First-principles data

Crystal & Symmetry & System & Theory & Result & observed \\
\hline
CdCl2-type NiCl2 & R-3m & - & LDA (VWN) & maximum local spin moment 1.413 Bohr magnetons & ordered moment 2.11 μB (for Ni) \\
MoReTe4 & - & sheet & WC & mean density of states in a window of roughly ±0.2 eV centred on EF 0.365 states/eV per atom & - \\